## monoclinic Sc<sub>15</sub>NbGe<sub>32</sub> (Cm)
r2SCAN meta-GGA results
formation energy from the elements: -0.56 eV atom⁻¹

## Ho2NiSb4 (P-4m2)
r²SCAN+rVV10 results
formation energy from the elements: -0.85 eV atom⁻¹

## rhombohedral CeSiO (R-3m)
r2SCAN meta-GGA results
formation energy from the elements: -2.25 eV atom⁻¹

## Co20Al3B6 (Fm-3m)
DFT (PBEsol) results
formation energy from the elements: -0.33 eV atom⁻¹

## tetragonal Sr<sub>8</sub>As<sub>5</sub>Cl (I-4)
r²SCAN+rVV10 results
formation energy from the elements: -1.56 eV atom⁻¹

## orthorhombic Hf<sub>6</sub>PtC<sub>4</sub> (Cmcm)
r2SCAN meta-GGA results
formation energy from the elements: -1.06 eV atom⁻¹

## monoclinic Nb<sub>3</sub>NiSi<sub>3</sub> (C2/m)
DFT (PBEsol) results
formation energy from the elements: -0.72 eV atom⁻¹

## rock-salt ErBi
revTPSS results
formation energy from the elements: -0.88 eV atom⁻¹
measured: formation enthalpy = -180 kJ/mol, or -0.9328 eV/atom (powder, 300 K, direct isoperibolic reaction calorimetry)